Simulation summary

Q: What does r2SCAN give for HfV4O12 (space group Pbcn)?
A: The strength of the strongest infrared line is 4124 km/mol per formula unit, the strength per volume of all the infrared lines is 69.42 km/mol per Å³, the share of the strongest infrared line in the strength of all is 19 % and the highest vibration at Γ, without the longitudinal shift is 1087 cm⁻¹.

Q: What does the bands' velocities (r2SCAN, with PBEsol's spin-orbit correction) give for monoclinic Zr5HfN4 (space group #12)?
A: The plasma energy in r2SCAN is 3.38 eV.

Q: What does r2SCAN give for the (30-34) surface of Sc2WB6 (space group P63/mmc)?
A: The surface energy is 3.02 J/m².

Task: estimate the r2SCAN result for CaTa6O12 (space group Imm2).
Answer: volume 12.4 Å³ per atom

Q: What does HSE06 give for orthorhombic Co2TeO3F2 (space group #62) (remark: without scattering by spins)?
A: The lattice thermal conductivity along a at 300 K by the Boltzmann equation in HSE06 is 2.80 W/(m K), the lattice thermal conductivity along b at 300 K by the Boltzmann equation in HSE06 is 4.64 W/(m K), the lattice thermal conductivity along c at 300 K by the Boltzmann equation in HSE06 is 2.57 W/(m K), the mean lattice thermal conductivity with one isotope of each element at 300 K by the Boltzmann equation in HSE06 is 3.36 W/(m K) and the lattice thermal conductivity in its best direction at 300 K by the Boltzmann equation in HSE06 is 4.64 W/(m K).

Task: estimate the HSE06, intrinsic part, bands filled at 300 K result for cubic PtBaGe (space group #198).
Answer: spin Hall conductivity in HSE06 228 ħ/e S/cm and spin Hall conductivity in HSE06 with the spin along its own flow 5 ħ/e S/cm

Task: estimate the r2SCAN result for rhombohedral Sn3Hg4 (space group #166).
Answer: spin polarisation of the current, negative for the minority spin 0.00 %, lowest plasma frequency of any direction 7.55 eV, highest plasma frequency of any direction 8.38 eV, resistivity times mean free path 9.7 10⁻¹⁶ Ω m², resistivity times mean free path, along the best axis 9.0 10⁻¹⁶ Ω m² and resistivity times mean free path, along the worst axis 11.3 10⁻¹⁶ Ω m²

Q: What does HSE06 give for trigonal Bi3K2RbS6 (space group #164)?
A: The calculated band gap is 2.12 eV.

Q: What does r2SCAN give for cubic Gd3PS3 (space group #221)?
A: The largest atomic moment is 6.99 μB, the magnetisation is 0.00 T and the lead of parallel spins over the best other order is -2 meV per magnetic atom.

Q: What does r2SCAN give for monoclinic Ti3Al2MgO10 (101) (space group #8)?
A: The surface energy is 1.04 J/m².

Task: estimate the r2SCAN result for C40 VSi2 (space group P6422).
Answer: shear modulus 163 GPa and Young's modulus 379 GPa
Experiment gives VSi2 (P6422) a shear modulus of 147.9 GPa (single crystal, Hill average of measured single-crystal elastic constants) and a Young's modulus of 331 GPa.

Task: estimate the r2SCAN result for Nb3W (space group Cmme).
Answer: shear modulus 40 GPa and Young's modulus 113 GPa